Hf3Ru2 (I4/mmm); r²SCAN; volume 17.8 Å³/atom
CuCdAuSiTe4 (I-4); r2SCAN+rVV10; volume 28.9 Å³/atom
CdI2-type hafnium ditelluride; rev-vdW-DF2; volume 29.9 Å³/atom
Cs3BS3 (P21/c); r²SCAN; volume 34.1 Å³/atom [experiment: volume 33.02 Å³/atom (diffraction)]
SrMg2Ga2N4 (Cm); r2SCANh; volume 12.7 Å³/atom
NbMo (Pm-3m); r²SCAN; volume 16.7 Å³/atom
TlIBr2 (R-3m); r2SCAN+rVV10; volume 44.4 Å³/atom
K2PdP2 (Cmcm); HSE06; volume 26.8 Å³/atom [experiment: volume 26.05 Å³/atom (diffraction)]
ordered ZrIn0.8Al0.2 (P4/mmm); r²SCAN; volume 21.4 Å³/atom
CdInAsS (R3m); vdW-DF-cx; volume 26.7 Å³/atom
AlTa3N4 (Pm-3m); r²SCAN; volume 10.3 Å³/atom
calcium scandate (Fd-3m); r2SCAN+U; volume 13.3 Å³/atom [experiment: CaSc2O4 (Pnma): volume 11.80 Å³/atom (diffraction)]
ZrAuIn (F-43m); r²SCAN; volume 22.5 Å³/atom
SrCuScTe3 (Cmcm); r²SCAN; volume 28.1 Å³/atom
Nb9Mo7 (P4/mmm); r²SCAN; volume 16.8 Å³/atom
ScHfGaGe3 (Amm2); r²SCAN; volume 17.9 Å³/atom
strontium subnitride (R-3m); r2SCAN+rVV10; volume 29.3 Å³/atom
MgHgCd2Te4 (I-42m); r2SCAN+rVV10; volume 34.3 Å³/atom
Zr2ON2 (C2/m); r2SCAN+rVV10; volume 12.1 Å³/atom
CaMn4O8 (P21/c); r2SCAN+U; volume 10.9 Å³/atom
α-strontium pyrovanadate; r²SCAN; volume 14.5 Å³/atom [experiment: Sr2V2O7 (P41): volume 14.50 Å³/atom (diffraction)]
Cd3ZnS4 (P-43m); r²SCAN; volume 23.8 Å³/atom
Y2AgAl3 (Cm); r²SCAN; volume 21.4 Å³/atom
Ba2ThO4 (Pbam); r²SCAN; volume 19.3 Å³/atom
InGaBi2 (I-42d); GGA-PBEsol; volume 34.7 Å³/atom
ScHf3N4 (Cmmm); r²SCAN; volume 11.5 Å³/atom
Ge3Te4 (R-3m); vdW-DF3-opt2; volume 27.4 Å³/atom
BaIn2O4 (P21/c); r²SCAN; volume 14.8 Å³/atom [experiment: volume 14.68 Å³/atom (diffraction)]
LiAsTeO6 (P-31c); r²SCAN; volume 11.1 Å³/atom
Cu13Al3 (P4/mmm); r²SCAN; volume 11.9 Å³/atom
ScZr2In (P4/mmm); r²SCAN; volume 22.5 Å³/atom
SrWN3 (P21/c); r2SCAN+rVV10; volume 16.4 Å³/atom